{"compound": "Ga2Mg3O6", "space_group": "R3m", "method": "DFT (PBEsol)", "V/N [Å^3/atom]": 11}
{"compound": "TlHg2LiSe2S2", "space_group": "C2", "method": "hybrid DFT (HSE06)", "V/N [Å^3/atom]": 27}
{"compound": "MgSr2Te3", "space_group": "P-3m1", "method": "DFT-LDA", "V/N [Å^3/atom]": 31}
{"compound": "CsScSSe", "space_group": "R3m", "method": "DFT (PBEsol)", "V/N [Å^3/atom]": 27}
{"compound": "Sr2SnGe2", "space_group": "P2/m", "method": "optB88-vdW", "V/N [Å^3/atom]": 30}
{"compound": "Pt6VTa", "space_group": "Cmmm", "system": "+2.4% biaxial strain in the (001) plane", "method": "PET-OMat-S (machine-learned potential)", "V/N [Å^3/atom]": 16}
{"compound": "Sn5SSeTe3", "space_group": "Cm", "method": "DFT (r2SCAN)", "V/N [Å^3/atom]": 30}
{"compound": "Ta2NbRu6Pt3", "space_group": "C2/m", "system": "at 8 GPa", "method": "DFT (r2SCAN)", "V/N [Å^3/atom]": 14}
{"compound": "scandium monosulfide", "space_group": "P63/mmc", "method": "DFT (r2SCAN)", "V/N [Å^3/atom]": 18, "experimental value": "ScS (Fm-3m): volume = 17.23 Å³/atom (diffraction)"}
{"compound": "Al5N3P2", "space_group": "R3m", "method": "DFT (r2SCAN)", "V/N [Å^3/atom]": 14}
{"compound": "Cd4Mg2S3Se3", "space_group": "P3m1", "system": "+2% biaxial strain in the (0001) plane", "method": "PET-MAD-S 1.6 (machine-learned potential)", "V/N [Å^3/atom]": 27}
{"compound": "La2Se3", "space_group": "P21/m", "method": "r2SCAN+rVV10", "V/N [Å^3/atom]": 32}
{"compound": "iron diboride", "space_group": "P63/mmc", "method": "hybrid DFT (HSE06)", "V/N [Å^3/atom]": 7, "experimental value": "FeB2 (P6/mmm): volume = 8.12 Å³/atom (diffraction)"}
{"compound": "Al3AuRu2", "space_group": "P4/mmm", "method": "DFT (r2SCAN)", "V/N [Å^3/atom]": 14}
{"compound": "L12 Pt3In", "space_group": "Pm-3m", "system": "-0.8% biaxial strain in the (111) plane", "method": "hybrid DFT (HSE06)", "V/N [Å^3/atom]": 16, "experimental value": "unstrained Pt3In (Pm-3m): volume = 15.86 Å³/atom (diffraction)"}
{"compound": "Sn2C", "space_group": "I-4m2", "method": "SOGGA11", "V/N [Å^3/atom]": 22}
{"compound": "Li2Cs2SeTe", "space_group": "P4mm", "method": "DFT (r2SCAN)", "V/N [Å^3/atom]": 32}
{"compound": "CdPdY2", "space_group": "P4/mmm", "method": "DFT-LDA", "V/N [Å^3/atom]": 22}
{"compound": "B2 LaMg", "method": "DFT-LDA", "V/N [Å^3/atom]": 29, "experimental value": "volume = 31.29 Å³/atom (diffraction)"}
{"compound": "Ga2Ag2LaSr", "space_group": "P-3m1", "method": "HSE12", "remark": "doubtful: it relaxed to a cell whose proportions differ from the given one's by over 8%", "V/N [Å^3/atom]": 25}
{"compound": "In2Zn3O6", "space_group": "R3m", "method": "BEEF-vdW", "V/N [Å^3/atom]": 13}
{"compound": "AuAsTe4", "space_group": "C2/m", "system": "-1.5% uniaxial strain along [100]", "method": "WC", "V/N [Å^3/atom]": 27}
{"compound": "3R-cuprous aluminate", "method": "HISS", "V/N [Å^3/atom]": 10, "experimental value": "volume = 10.04 Å³/atom (diffraction)"}
{"compound": "NiIr", "space_group": "P4/mmm", "method": "DFT (PBEsol)", "V/N [Å^3/atom]": 12}
{"compound": "Zr3In", "space_group": "P63/mmc", "method": "AM05", "V/N [Å^3/atom]": 22, "experimental value": "Zr3In (Pm-3m): volume = 22.18 Å³/atom (diffraction)"}
{"compound": "AlVO4", "space_group": "F-43m", "system": "+2% biaxial strain in the (001) plane", "method": "MS2", "V/N [Å^3/atom]": 21}
{"compound": "ScCsS2", "space_group": "R-3m", "method": "PET-OMat-S (machine-learned potential)", "V/N [Å^3/atom]": 26}
{"compound": "Ruddlesden–Popper Ti2Sr3O7", "method": "DFT (PBEsol)", "V/N [Å^3/atom]": 13, "experimental value": "volume = 12.92 Å³/atom (diffraction)"}
{"compound": "Sr2SeH2", "space_group": "I4/mmm", "method": "DFT (PBEsol)", "V/N [Å^3/atom]": 20}
{"compound": "AlIr2HfCa", "space_group": "I-4m2", "method": "hybrid DFT (HSE06)", "V/N [Å^3/atom]": 20}
{"compound": "Mg3RbCs2H9", "space_group": "R-3m", "system": "-3% uniaxial strain along [11-20]", "method": "hybrid DFT (HSE06)", "V/N [Å^3/atom]": 16}
{"compound": "InTlNa2Br4", "space_group": "P2/m", "method": "DFT (PBEsol)", "V/N [Å^3/atom]": 30}